formula, space group, theory, volume [Å³/atom], measured
Al3MnLa3Ge2, "P-62m, no. 189", r²SCAN, 23, -
CaYPd2Ga2, P-3m1, r²SCAN, 21, -
Bi2RhCa6, "P-62m, no. 189", r2SCAN+rVV10, 30, -
TlIn2I3, P21/m, r2SCAN+rVV10, 37, -
C8H10ClN3O2, P-1, r2SCAN+rVV10, 10, "volume 9.83 Å³/atom (100 K, diffraction)"
Bi4As3, "R-3m, no. 166", r2SCAN+rVV10, 28, -
C4H12F3FeN2O4S, "P-1, no. 2", r2SCAN+rVV10, 8, "volume 8.73 Å³/atom (293 K, diffraction)"
Al3Rh2La, "P6/mmm, no. 191", r²SCAN, 18, -